Simulation summary

- monoclinic ScAlSi₂O₇ (space group C2), (100) plane strained biaxially by -0.75%: GGA-PBE length of lattice vector a 6.380 Å, b 8.165 Å, lattice constant c 4.599 Å, mass density 3.403 g/cm3, average nearest-neighbor distance 1.702 Å, minimum first-shell coordination distance d_min of Al 1.911 Å
- trigonal Hf₂ZrS₆ (space group P3̄m1), uniaxial strain ε = +0.75% along [11̄00]: PBE+D3(BJ) length of lattice vector a 3.635 Å, lattice constant c 17.23 Å, mass density 5.417 g/cm3, average nearest-neighbor distance 2.546 Å, minimum first-shell coordination distance d_min of S 2.543 Å, d_max from S to its first coordination shell 2.559 Å
- D023 HfAl₃ (space group I4/mmm), (110) plane strained biaxially by +3%: r2SCAN meta-GGA length of lattice vector a 4.015 Å, lattice constant c 17.57 Å, mass density 6.088 g/cm3, average nearest-neighbor distance 2.784 Å, minimum first-shell coordination distance d_min of Al 2.784 Å, d_max from Al to its first coordination shell 3.046 Å; vs measured: unstrained HfAl3 (I4/mmm): a = 3.988, c = 17.14 Å (powder X-ray diffraction), density = 6.31 g/cm³ (X-ray)
- MgZn (space group P-6m2), -0.75% biaxial strain in the (0001) plane: DFT-LDA length of lattice vector a 2.975 Å, lattice constant c 4.394 Å, mass density 4.421 g/cm3, average nearest-neighbor distance 2.789 Å, minimum first-shell coordination distance d_min of Zn 2.789 Å, d_max from Zn to its first coordination shell 2.975 Å
- orthorhombic ordered GeZr₀.₅Ti₀.₅O₃ (space group Pmm2): GGA-PBEsol length of lattice vector a 3.850 Å, b 7.643 Å, lattice constant c 4.421 Å, mass density 4.854 g/cm3, average nearest-neighbor distance 1.944 Å, closest interatomic contact involving titanium 1.710 Å
- rhombohedral Ti₃V₂N₅ (space group R3̄m), at 5 gigapascals: r2SCAN meta-GGA length of lattice vector a 2.950 Å, lattice constant c 35.94 Å, mass density 5.805 g/cm3, average nearest-neighbor distance 2.076 Å, minimum first-shell coordination distance d_min of N 2.065 Å, d_max from N to its first coordination shell 2.108 Å
- MnHgSSe (space group P3m1), at 1 GPa: GGA-PBEsol length of lattice vector a 4.121 Å, lattice constant c 6.674 Å, mass density 6.202 g/cm3, average nearest-neighbor distance 2.432 Å, minimum first-shell coordination distance d_min of S 2.335 Å, d_max from S to its first coordination shell 2.548 Å
- SmFe9Hg4 (space group I4/mcm): GGA-PBE length of lattice vector a 8.647 Å, lattice constant c 12.25 Å
- C11b Cr₂Al, uniaxial strain ε = -1% along [110]: GGA-PBE length of lattice vector a 2.942 Å, lattice constant c 8.678 Å, mass density 5.792 g/cm3, average nearest-neighbor distance 2.444 Å, minimum first-shell coordination distance d_min of Cr 2.359 Å, d_max from Cr to its first coordination shell 2.380 Å; vs measured: unstrained Cr2Al (C11b, I4/mmm): a = 3.005, c = 8.648 Å; unstrained Cr2Al (I4/mmm): density = 5.633 g/cm³ (X-ray)
- monoclinic ordered MgGe₀.₅Si₀.₅N₂ (space group Pc), uniaxial strain ε = -1.6% along [100]: GGA-PBEsol length of lattice vector a 5.003 Å, b 6.587 Å, lattice constant c 5.390 Å, mass density 3.839 g/cm3, average nearest-neighbor distance 1.854 Å, minimum first-shell coordination distance d_min of N 1.744 Å
- orthorhombic ordered Ge₀.₅Si₂.₅C (space group Pmm2), (001) plane strained biaxially by +0.5%: GGA-PBE length of lattice vector a 3.506 Å, b 3.509 Å, lattice constant c 9.938 Å, mass density 3.220 g/cm3, average nearest-neighbor distance 2.115 Å, minimum first-shell coordination distance d_min of Si 1.997 Å
- cubic PdSe₂ (space group Pa3̄), (111) plane strained biaxially by +1.6%: GGA-PBE length of lattice vector a 6.298 Å, mass density 7.033 g/cm3, average nearest-neighbor distance 2.500 Å, minimum first-shell coordination distance d_min of Pd 2.617 Å, d_max from Pd to its first coordination shell 2.662 Å, strain perpendicular to the (111) plane -1.801 %; vs measured: unstrained PdSe2 (distorted pyrite-type orthorhombic, Pbca): density = 6.77 g/cm³
- Sn2GeTe3 (space group P-3m1): GGA-PBE length of lattice vector a 4.421 Å, lattice constant c 10.88 Å, mass density 6.246 g/cm3, average nearest-neighbor distance 3.108 Å
- Mo2Cr21B6 (space group Fm-3m): GGA-PBE length of lattice vector a 10.77 Å
- HfSeS, sheet: GGA-PBEsol length of lattice vector a 3.649 Å, average nearest-neighbor distance 2.568 Å, height difference Δz between the highest and lowest atoms 3.009 Å
- orthorhombic ZrP₂ (space group Pnma), uniaxial strain ε = -1.5% along [010]: GGA-PBEsol length of lattice vector a 6.442 Å, b 3.428 Å, lattice constant c 8.759 Å, mass density 5.259 g/cm3, average nearest-neighbor distance 2.574 Å, minimum first-shell coordination distance d_min of P 2.353 Å; vs measured: ZrP2 (Pnma): a = 6.505, b = 3.517, c = 8.757 Å (diffraction, on the paper's own axes); unstrained ZrP2 (Pnma): density = 5.098 g/cm³ (X-ray)
- orthorhombic TiTa₂Si₆ (space group C222): GGA-PBEsol length of lattice vector a 4.726 Å, b 8.215 Å, lattice constant c 6.550 Å, mass density 7.552 g/cm3, average nearest-neighbor distance 2.553 Å
- rhombohedral Cs₂CdS₂O₆ (space group R3̄m): GGA-PBEsol length of lattice vector a 5.631 Å, lattice constant c 20.91 Å, mass density 4.670 g/cm3, average nearest-neighbor distance 1.899 Å
- Mg3CdO4 (space group Pm-3m): GGA-PBEsol length of lattice vector a 4.395 Å, mass density 4.875 g/cm3, average nearest-neighbor distance 2.198 Å, minimum first-shell coordination distance d_min of O 2.198 Å, d_max from O to its first coordination shell 2.198 Å
- SnGe5Si10 (space group P1): GGA-PBEsol length of lattice vector a 6.818 Å, b 7.873 Å, lattice constant c 7.873 Å, mass density 3.668 g/cm3, average nearest-neighbor distance 2.377 Å
- tetragonal Y₄Ni₃O₁₀ (space group I4/mmm): PBE+U length of lattice vector a 3.774 Å, lattice constant c 26.93 Å
- FeNi5 (space group P-3m1), +2.4% uniaxial strain along [0001]: GGA-PBE length of lattice vector a 2.483 Å, lattice constant c 12.55 Å, mass density 8.655 g/cm3, average nearest-neighbor distance 2.483 Å, minimum first-shell coordination distance d_min of Fe 2.483 Å, d_max from Fe to its first coordination shell 2.542 Å
- Ti3GeO8 (space group Pm): r2SCAN meta-GGA length of lattice vector a 5.675 Å, b 3.728 Å, lattice constant c 8.751 Å, mass density 3.088 g/cm3, average nearest-neighbor distance 1.821 Å, angle between the a and c axes of the conventional cell 91.02 deg
- trigonal Pb₃S₂Se (space group P3̄m1), uniaxial strain ε = -0.75% along [0001]: GGA-PBEsol length of lattice vector a 4.232 Å, lattice constant c 10.26 Å, mass density 7.983 g/cm3, average nearest-neighbor distance 2.969 Å, minimum first-shell coordination distance d_min of Pb 2.955 Å, d_max from Pb to its first coordination shell 3.034 Å